First-principles data

Within DFT (r2SCAN), MoMn₂Pt₉ in P4/mmm is found to have an atomic volume of 15.1 A^3/atom. Within DFT (r2SCAN), Sc₄Sb₂PS in P2/m is found to have an atomic volume of 21.6 A^3/atom. CsLiNpBr5 in C2/c was studied in r2SCAN+U, where its atomic volume equals 39.3 A^3/atom. Within DFT (r2SCAN), PdCrPaO₆ in P3̄1c is found to have an atomic volume of 11.6 A^3/atom. Within r2SCAN+rVV10, Rb2NbI4Cl2 in C2/m is found to have an atomic volume of 35.9 A^3/atom. C₁₈H₁₄N₂ in Pc was studied in r2SCAN+rVV10, where its atomic volume equals 9.6 A^3/atom. InHfF₆ in Fm3̄m was studied in DFT (r2SCAN), where its atomic volume equals 20.0 A^3/atom. Within DFT (r2SCAN), LaSbO in C2/m is found to have an atomic volume of 23.8 A^3/atom. Ba₆NiPdAu₂ in R3 was studied in DFT (r2SCAN), where its atomic volume equals 41.3 A^3/atom. Within DFT (r2SCAN), Ni₂Rh₃Pt₄ in C2/m is found to have an atomic volume of 13.9 A^3/atom. Na₂UTeO₇ in Ama2 was studied in DFT (r2SCAN), where its atomic volume equals 13.4 A^3/atom. Within DFT (r2SCAN), Dy2FeGa8 in P4/mmm is found to have an atomic volume of 17.9 A^3/atom. Within DFT (r2SCAN), Sr₅Zn₂Al in I4/mcm is found to have an atomic volume of 36.4 A^3/atom. Within DFT (r2SCAN), Pd₂AuGe₄ in R3̄m is found to have an atomic volume of 18.2 A^3/atom. V₇As₄ in C2/m was studied in DFT (r2SCAN), where its atomic volume equals 14.4 A^3/atom. Within r2SCAN+rVV10, Pu₂HCl₈ in P1̄ is found to have an atomic volume of 25.0 A^3/atom. Within DFT (r2SCAN), Mg₇Pd in R3̄m is found to have an atomic volume of 20.1 A^3/atom. Within DFT (r2SCAN), NaYb(SO₄)F in C2/c is found to have an atomic volume of 14.5 A^3/atom. Within r2SCAN+rVV10, C₇H₃N₄I in P2₁ is found to have an atomic volume of 12.9 A^3/atom. As measured, C7H3N4I (P21) has a volume of 13.22 Å³/atom (100 K, diffraction). Within DFT (r2SCAN), Sc4Co2NiIr in R-3m is found to have an atomic volume of 16.0 A^3/atom. TlCdNpCl6 in P-31c was studied in r2SCAN+rVV10, where its atomic volume equals 31.2 A^3/atom. AgScSn₂Te₄ in P2/m was studied in r2SCAN+rVV10, where its atomic volume equals 28.9 A^3/atom. RbAlAs₂O₇ in P1̄ was studied in DFT (r2SCAN), where its atomic volume equals 13.9 A^3/atom. As measured, it has a volume of 13.80 Å³/atom (diffraction). Within r2SCAN+rVV10, C12H8N4Nd2O14 in C2/c is found to have an atomic volume of 11.5 A^3/atom. Experimentally, it has a volume of 11.82 Å³/atom (173 K, diffraction).